Simulation summary

In4NiPa2Te2 (space group I4/mmm, #139)
functional: DFT (r2SCAN)
volume: 25.4 Å³ per atom

ZrTe3 (space group P21/m)
functional: DFT (PBE)
volume: 31.0 Å³ per atom
experimental value: volume = 28.95 Å³/atom (293 K, diffraction)

H3C–Si(NH)–O–Si(O)–OH dimer under +1.5% strain
functional: DFT (PBE)
energy cost of strain and steric crowding: 1.17 eV per dimer
ionization potential: 3.80 eV

Ca5Pt3 (space group I4/mcm)
functional: DFT (r2SCAN)
magnetic moment per atom: 0.00 μ_B/atom

ZrIn2Br6 (space group I4/m, #87)
functional: r²SCAN+rVV10
formation enthalpy: -1.24 eV/atom

Mo4LuNa5O16 (space group I4_1/a, #88)
functional: DFT (r2SCAN)
ρ: 4.27 g/cm^3
formation energy ΔEcp relative to the most competing phases: -5 meV atom⁻¹
cohesive energy (E_coh): 5.40 eV/atom

SrRu2Si2 (space group I4/mmm)
functional: DFT (PBE)
volume: 18.5 Å³ per atom

type-A NiSi2/Si interface with Pt first and a doping concentration of 3 × 10²⁰ cm⁻³
functional: DFT (PBEsol)
interfacial separation energy: 2.23 J/m²

AuLaSi (space group P-6m2, #187)
functional: r²SCAN+rVV10
ρ: 8.69 g/cm^3
formation energy ΔEcp relative to the most competing phases: 13 meV atom⁻¹
cohesive energy (E_coh): 5.21 eV/atom
density of states at the Fermi energy: 0.56 per eV per atom

Gd3O4F (space group I-4m2)
functional: DFT (r2SCAN)
remark: the magnetic order is undecided
largest atomic magnetic moment: 6.87 μB
volume magnetization μ0M: 0.63 T
E(lowest non-FM order) − E(FM): -4 meV per magnetic atom

AuPdBa2 (space group Pmn2_1, #31), (001) face
functional: DFT (r2SCAN)
specific surface energy: 0.47 J/m²

Au on the Pd(100) seed (−2% strain, 0.5 ML/s deposition at 330 K)
functional: DFT (PBE)
total barrier for downward step crossing: 0.483 eV

H3CO-Si-O-Si(CH2)-SH dimer structure
functional: VASP (PBE, half hole)
shift of the oxygen 1s core level: -0.08 eV
Si 2p XPS shift of the right-hand atom: 1.40 eV

Al8Cu4Sm (space group I4/mmm, #139)
functional: BEEF-vdW
ρ: 5.08 g/cm^3
density of states at the Fermi energy: 0.26 per eV per atom

Zn2Bi2PbGe4O14 (space group C2, #5)
functional: DFT (r2SCAN)
formation enthalpy: -1.62 eV/atom

NiNbSi (space group Pnma, #62)
functional: DFT (r2SCAN)
ρ: 7.43 g/cm^3
formation energy ΔEcp relative to the most competing phases: -47 meV atom⁻¹
cohesive energy (E_coh): 6.01 eV/atom
density of states at the Fermi energy: 0.61 per eV per atom

1.4 µm of Al4AsSb3, doped to 2.2e16 cm⁻³
functional: diode avalanche simulation with ionisation coefficients from HSE06-matched PBE bands and PBE phonons
electrical breakdown voltage: 39.8 V

InAu (space group Cmcm, #63)
functional: r²SCAN+rVV10
volume: 20.6 Å³ per atom

KCuSc2Te4 (space group P2/m)
functional: PET-MAD corrected by r²SCAN+rVV10, by classical dynamics
remark: an upper limit
log Dtr (or upper bound) for Cu in the ideal lattice at T = 600 K: -6.62 log₁₀ of cm²/s
log σ_ion (or upper bound) for Cu in the ideal lattice from DFT-corrected MLIP MD at T = 600 K: -2.59 S/cm

half-Heusler RhHfSb (space group F-43m, #216)
functional: r²SCAN+D4
volume: 20.4 Å³ per atom

Pb3KF7 (space group R3m, #160)
functional: DFT (r2SCAN)
volume: 18.9 Å³ per atom

AuYTe2 (space group P3m1, #156)
functional: DFT (r2SCAN)
volume: 30.9 Å³ per atom

cubic SnRb2Br6
functional: hybrid DFT (HSE06)
calculated Eg (direct): 2.23 eV

TlPb2O2Br (space group P4/nmm)
functional: HSE06+D3
calculated energy gap: 1.26 eV

ZnW10C10 (space group P3m1, #156)
functional: DFT (r2SCAN)
ρ: 14.77 g/cm^3
cohesive energy (E_coh): 7.53 eV/atom
density of states at the Fermi energy: 0.237 per eV per atom

SrK2Br3Cl (space group P-4, #81)
functional: DFT (r2SCAN)
formation energy ΔEcp relative to the most competing phases: 34 meV atom⁻¹

cubic perovskite CaRbF3, (110) face
functional: DFT (r2SCAN)
specific surface energy: 0.58 J/m²

Ti on nitride planes Al·Al·Al·Ga·Al·Al·Al·Al on GaN at −2.4% strain, In in channel plane 2
functional: our DFT code (PBE)
remark: planes in order from the GaN
sheet concentration Ns: 18.8 10¹²/cm²
mean barrier height ⟨ΦB⟩: 1.55 eV
2DEG depth z_2DEG: 3.75 Å

PbCdAs4P10 (space group Pnma, #62)
functional: hybrid DFT (HSE06)
calculated energy gap: 1.97 eV

GaPt5P (space group P4/mmm, #123)
functional: DFT (r2SCAN)
volume: 15.1 Å³ per atom

CaNiF6 (space group R-3)
functional: DFT (r2SCAN)
formation enthalpy: -2.68 eV/atom

Ca4S3F2 (space group R-3m, #166)
functional: DFT (r2SCAN)
ρ: 2.74 g/cm^3
formation energy ΔEcp relative to the most competing phases: 22 meV atom⁻¹
cohesive energy (E_coh): 5.14 eV/atom